First-principles data

According to DFT-PBE, ordered Si0.75Ge0.25 in Cc has a theoretical bandgap of 0.0 eV.
According to PBE0@PBE, a (0001) slab of β-silicon nitride (7.3 Å thick layer) has a theoretical bandgap of 4.0 eV. As measured, bulk Si3N4 (amorphous) has a band gap of 5.0 eV (stoichiometric).
At the HSE06@PBE level, 3R-MoSSe shows a theoretical bandgap of 1.1 eV. Measurements on MoSSe (Janus 1H monolayer, P3m1) find an optical gap of 1.75 eV (monolayer, 77 K, photoluminescence).
At the HSE06@PBE level, C6PbSi5 in P31m shows a theoretical bandgap of 3.0 eV.
According to PBE0@PBE, a (010) slab of ordered ZnS0.5Se0.5 in Cm (9.7 Å thick layer) has a theoretical bandgap of 4.1 eV.
According to r2SCAN+rVV10, a 2D slab of tantalum diselenide in P63/mmc (2 layers thick) has a theoretical bandgap of 0.0 eV. In experiments on bulk TaSe2 (2H, P63/mmc), the band gap is 0 eV (a metal, no gap).
At the DFT-PBE level, a (001) slab of theta-aluminum oxide (10.9 Å thick layer) shows a theoretical bandgap of 2.8 eV. As measured, bulk Al2O3 (θ, C2/m) has a band gap of 7.4 eV.
At the PBE0@PBE level, GaAlO3 (gallium aluminum oxide) in R-3 shows a theoretical bandgap of 6.3 eV. Experimentally, GaAlO3 (alloy, R-3c) has a band gap of 6.45 eV (film, XPS energy-loss onset).
At the HSE06@PBE level, the (010) surface of Ga3AlP2As2 in Cm (3.9 Å film) shows a theoretical bandgap of 2.5 eV.
At the DFT-PBEsol level, a (111) slab of intermetallic LiCd (thickness ~8 Å, Zn replacing the outermost Cd atoms) shows a theoretical bandgap of 0.0 eV.
According to DFT-PBEsol, the (0001) surface of HfZr3 in P63/mmc (10.2 Å film) has a theoretical bandgap of 0.0 eV.
According to DFT-r2SCAN, Ge2Si4VW2 in Cm has a theoretical bandgap of 0.0 eV.
According to DFT-PBE, GeSb2Se4 in R-3m has a theoretical bandgap of 0.0 eV.
At the DFT-HSE06 level, the (11-20) surface of wurtzite ZnTe in P63mc (8.7 Å film) shows a theoretical bandgap of 2.9 eV. Experimentally, ZnTe (P63mc) has an optical gap of 3.13 eV (nanostructure, 1.5 nm, (11-20) face, UV-Vis absorption).
At the rev-vdW-DF2 level, a (010) slab of YScInN3 (yttrium scandium indium nitride) (approximately 7 Å thick, indexed in the ordered unit cell, with Al on the outermost Y sites) shows a theoretical bandgap of 0.7 eV.
At the DFT-r2SCAN level, CdPb3Se5Sn2Te in Cmmm shows a theoretical bandgap of 0.0 eV.